Computed values

- KNaSrCaI$_6$ (R3), +2% [11$\bar{2}$0] uniaxial strain: GGA-PBEsol atomic volume 42.6 A^3/atom
- NbAu$_2$ (P6/mmm): optB86b-vdW atomic volume 17.2 A^3/atom [measured: volume 16.69 Å³/atom (diffraction)]
- LaLiCdAs$_2$ (P3m1), -1.5% biaxial strain parallel to (0001): r²SCAN atomic volume 23.6 A^3/atom
- AgCu$_2$I$_4$ (P$\bar{4}$2m), -1% biaxial strain parallel to (110): MACE-MPA-0 (machine-learned potential) atomic volume 33.2 A^3/atom